Calculated properties

Within PET-MAD-S 1.6 (machine-learned potential), Cs₃ClBr₂ (space group P6̄m2, no. 187) is found to have a mean atomic volume of 46.4 A^3/atom.
Rh (space group P63/mmc) was studied in AM05, where its mean atomic volume equals 13.5 A^3/atom. Experimentally, Rh (Fm-3m) has a volume of 13.75 Å³/atom (diffraction).
Hf₂Ag (space group Fmmm, no. 69) was studied in PBE, where its mean atomic volume equals 20.8 A^3/atom.
Cu₂InGaO₄ (space group C2/m, no. 12) (-2% [001] uniaxial strain) was studied in PBEsol, where its mean atomic volume equals 12.2 A^3/atom.